Formula, Space group, System, Method, Remark, Result, experiment
V4PbC2As, "P-6m2, No. 187", -, DFT (PBEsol), -, volume 12.6 Å3/atom, -
ordered Sc2P0.5As0.5Bi, "P2/m, No. 10", "under biaxial strain of -3% in the (010) plane, other dimensions fixed", HSE06 hybrid DFT, -, N(E) within ~0.2 eV of E_F 0.153 states/eV per atom, -
RuAsSe, "P21, No. 4", -, PET-OMAD-S (machine-learned potential), without LO-TO splitting, highest phonon wavenumber at q = 0 (without LO–TO splitting) 309 cm⁻¹, -
Ta2SnTe6, C2/m, -, DFT (PBEsol), -, theoretical band gap 0.00 eV, -
Sc2CrAuC, "Cmmm, No. 65", magnetic ordering: 120° spiral, r2SCAN meta-GGA, -, magnetic moment per atom 0.00 μ_B/atom, -
Rh5Cu3, Cmmm, -, DFT (PBEsol), -, volume 12.9 Å3/atom, -
Ca2IrPtO6, "P-3m1, No. 164", -, MACE-MPA-0 (machine-learned potential), without LO-TO splitting, highest phonon wavenumber at q = 0 (without LO–TO splitting) 593 cm⁻¹, "CaIr0.5Pt0.5O3 (alloy, Cmcm): highest zone-centre phonon = 692 cm⁻¹ (Raman spectroscopy)"
SrPtCuGa2, "P4/nmm, No. 129", -, r2SCAN meta-GGA, doubtful, N(E) within ~0.2 eV of E_F 0.466 states/eV per atom, -
TaWMo4CuIr, Pmm2, -, DFT (PBEsol), -, theoretical band gap 0.00 eV, -
RaCrS2, "P4/nmm, No. 129", "collinear AFM, moments changing sign from one (110) plane to the next", DFT (PBEsol), -, magnetic moment per atom 0.00 μ_B/atom, -
TiCoNiZn, "F-43m, No. 216", -, DFT-LDA, -, N(E) within ~0.2 eV of E_F 0.848 states/eV per atom; average electron speed at the Fermi level 2.799 10⁵ m/s, -
CuCd2GaS4, "I-42m, No. 121", -, PET-MAD-S 1.6+D3(BJ) (machine-learned potential), -, bulk modulus K 71 GPa, -
RbYIn2Br6, "R3, No. 146", ε_biax = +1.6% in the (10-10) plane, mTASK, -, theoretical minimum direct band gap 5.082 eV, -
Nb4CrMn3, "P4/mmm, No. 123", -, DFT (PBEsol), -, volume 14.0 Å3/atom, -
Zr2InB, R-3m, -, MACE-MPA-0 (machine-learned potential), -, elastic stiffness coefficient c44 27.42 GPa; Poisson's ratio (Hill) 0.322; polycrystalline longitudinal sound velocity 4.144 km/s; transverse acoustic velocity v_T in polycrystalline form 2.125 km/s; Debye temperature from elastic wave velocities 263.1 K, -
CuNiO2, "I4122, No. 98", ε_biax = +1% in the (100) plane, HISS, -, N(E) within ~0.2 eV of E_F 0.350 states/eV per atom; strain energy per atom 1.106 meV atom⁻¹; mean in-plane stress (negative in compression) 2.103 GPa, -
AuCdGa2, "Cmcm, No. 63", -, HSE06 hybrid DFT, -, N(E) within ~0.2 eV of E_F 0.285 states/eV per atom, -
CsNa2Bi, R-3m, -, DFT (PBEsol), without LO-TO splitting, highest phonon wavenumber at q = 0 (without LO–TO splitting) 164 cm⁻¹, -
NaBaCdAs, "P4/nmm, No. 129", -, HSE06 hybrid DFT, -, volume 30.9 Å3/atom, -
MnFePtNi9, "P4mm, No. 99", ε_biax = -3.6% in the (001) plane, DFT (PBEsol), -, lattice parameter along the a axis 3.410 angstrom; unit cell dimension c 11.02 angstrom; density 10.81 g/cm³; mean nearest-neighbor separation 2.411 angstrom; shortest Ni–neighbor distance in the first coordination shell 2.411 angstrom; first-shell Ni bond distance (max.) 2.573 angstrom, -
Cr, P63/mmc, -, rev-vdW-DF2+SOC, -, theoretical band gap 0.00 eV, "Cr (phase not stated): band gap = 0 eV (metallic, no gap)"
CoSi4O10, "P4/ncc, No. 130", -, rVV10, -, magnetic moment per atom 0.20 μ_B/atom, -
AlBiO3, "C2/m, No. 12", -, r2SCAN meta-GGA, -, volume 12.1 Å3/atom, -
B7N4P3, I-4m2, -, BLYP, doubtful: it includes the strain energy of another functional's geometry, heat of formation -0.53 eV per atom, -